Computed values

Task: estimate the N12-SX result for a two-dimensional structure of trigonal TeP2O6F2 [P-3, #147] (2 layers).
Answer: theoretical smallest direct gap 5.492 eV

Experimentally, undoped CdAs2 (I4122) has a band gap of 1.0 eV (298 K).
Task: estimate the HSE06 result for Br substituting for As in CdAs2 [I4122] (1 in 16).
Answer: theoretical widest gap near the Fermi level 0.204 eV and theoretical gap between filled and empty levels 0.000 eV

Q: What does HSE06+D3(BJ) give for a Mg dopant on an Ag site in trigonal AgInP2Se6 [P-31c, #163] (1 in 4) (remark: doubtful)?
A: The theoretical widest gap near the Fermi level is 0.965 eV.

Q: What does HSE06 give for a (11-20)-oriented rhombohedral intermetallic Zr2Ni3Sn2 surface [R3m, #160] (8.7 Å film)?
A: The theoretical band gap is 0.00 eV.

Task: estimate the HSE06+D3 result for a neutral S vacancy (site 1 of 5) in Sn2Pt2S5Se3 [P3m1] (36-atom cell).
Answer: theoretical widest gap near the Fermi level 1.106 eV and theoretical gap between filled and empty levels 1.106 eV

Task: estimate the PBEsol result for a thin (100)-oriented layer of intermetallic Ba2PtPd (about 11 Å thick (on the ordered crystal's own axes), with Rh for the outermost Pd).
Answer: theoretical band gap 0.00 eV

Task: estimate the HSE06 result for the (110) surface of MnAl [Pm-3m] (18.5 Å film) (remark: doubtful: it includes the strain energy of another functional's geometry).
Answer: surface energy 1.08 J/m2

Q: What does HSE06 give for a (1 1 0)-oriented monoclinic zirconium titanium molybdenum nitride Zr3TiMo2N6 surface [C2/m, #12] (8.9 Å film)?
A: The work function is 2.43 eV.

Q: What does PBEsol give for a neutral Al monovacancy (next to 6 Al and 6 Nb) in hexagonal titanium niobium aluminum nitride TiNbAlN [P-6m2, #187] (32-atom cell)?
A: The density of states within about 0.4 eV of the Fermi level is 0.493 states/eV per atom.

In the lab, MgS (Fm-3m) shows a volume of 17.61 Å³/atom (diffraction).
Task: estimate the PET-OMAD-S+D3(BJ) (machine-learned potential) result for monoclinic magnesium sulfide (MgS) [Cm, #8].
Answer: volume 21.9 Å³/atom

Task: estimate the r2SCAN result for monoclinic Sr4Pb4SiGe3 [Pm, #6].
Answer: density 6.703 g/cm³, mean distance to the nearest neighbour 3.073 Å, lattice constant a 7.710 Å, lattice constant b 4.621 Å, lattice constant c 9.912 Å and β of the conventional cell 90.17 °

Task: estimate the HSE06 result for orthorhombic intermetallic CaPd6In6 [Immm, #71].
Answer: density of states within about 0.4 eV of the Fermi level 0.429 states/eV per atom

Q: What does MN15-L give for monoclinic TaSi2C3 [Cm, #8]?
A: The density of states within about 0.4 eV of the Fermi level is 0.258 states/eV per atom.

Q: What does r2SCAN give for the (100) surface of ScB4 [P4/mbm] (6.9 Å film)?
A: The surface energy is 2.50 J/m2.

Q: What does r2SCAN+D4 give for a (1 0 0)-oriented monoclinic barium copper oxide Ba2Cu2O3 surface [C2/m, #12] (6.5 Å film)?
A: The ionization energy is 3.43 eV.

Task: estimate the r2SCAN+SOC result for the (10-10) surface of Hf2ZnC [P63/mmc] (14.0 Å film) (remark: doubtful: it includes the strain energy of another functional's geometry).
Answer: surface energy 2.19 J/m2

Task: estimate the HSEsol result for tetragonal intermetallic Pt3Pd2 [I4/mmm, #139].
Answer: theoretical band gap 0.00 eV

Q: What does r2SCAN+D3(BJ)-ATM give for Cd substituting for In (site 2 of 3) in ZnIn3AsSe4 [P1] (1 in 12) (remark: doubtful: it includes the strain energy of another functional's geometry)?
A: The substitution energy is 1.26 eV.

Q: What does WC give for a Cd dopant on a Cu site in Cu3Au-type PtCu3 (1 in 24)?
A: The density of states within about 0.4 eV of the Fermi level is 0.443 states/eV per atom.

Task: estimate the PBEsol result for Sc4Zr [I4/m].
Answer: bulk modulus 62 GPa

Q: What does r2SCAN give for As substituting for Sb (site 6 of 8) in In2Ga3Al3Sb8 [P1] (1 in 16)?
A: The substitution energy is -0.21 eV.

Q: What does HSE06 give for a neutral O self-interstitial in tetragonal Sr2Fe2OS2F2 [I4/mmm, #139] (36-atom cell) (remark: doubtful)?
A: The net spin moment of the cell is 32 μB.

Task: estimate the HSE06+D3(BJ) result for a two-dimensional structure of monoclinic zirconium titanium selenide ZrTiSe4 [C2/m, #12] (1 layer).
Answer: theoretical smallest direct gap 0.623 eV

Task: estimate the r2SCAN result for a (10-10)-oriented hexagonal titanium bismuth phosphide Ti6Bi2P surface [P-62m, #189] (12.5 Å film).
Answer: mean distance to the nearest neighbour 2.587 Å, distance between the film's outermost nuclei 10.77 Å and shortest distance between two atoms 2.450 Å

Q: What does r2SCAN give for a (10-10)-oriented trigonal intermetallic IrPt2 surface [P-3m1, #164] (21.5 Å film)?
A: The theoretical band gap is 0.00 eV.

Q: What does HSE06 give for cubic NaPb4B3N6 [Im-3m, #229]?
A: The highest zone-centre vibration of the computed cell is 1668 cm⁻¹, the Poisson's ratio (Hill average) is 0.291, the longitudinal speed of sound in a polycrystal is 4.233 km/s, the transverse speed of sound in a polycrystal is 2.298 km/s and the elastic Debye temperature is 306.2 K.

Q: What does r2SCAN give for a neutral Mg self-interstitial in triclinic magnesium lead selenide Mg2Pb5Se7 [P-1, #2] (28-atom cell, from the pure elements)?
A: The defect formation energy is 1.01 eV.

Task: estimate the PBEsol result for a Fe dopant on a Mo site (site 2 of 4) in tetragonal intermetallic VMo7 [P4/mmm, #123] (1 in 28).
Answer: substitution energy 0.76 eV

Task: estimate the PBEsol result for orthorhombic La4Y2SbP3 [Amm2, #38].
Answer: volume 25.9 Å³/atom

Task: estimate the vdW-DF2 result for Al substituting for Zn in Y2CuZnAs2O2 [P-4m2] (1 in 4).
Answer: density of states within about 0.4 eV of the Fermi level 0.191 states/eV per atom

Task: estimate the PBEsol result for a (1 0 0)-oriented orthorhombic RuSbP surface [Pmn21, #31] (12.1 Å film).
Answer: work function 4.49 eV

Q: What does LDA give for hexagonal intermetallic Sc3Co2Al4 [P-6, #174]?
A: The density of states within about 0.4 eV of the Fermi level is 0.671 states/eV per atom, the spin polarisation near the Fermi level is -2.99 % and the largest spin moment on one atom is 0.189 μB.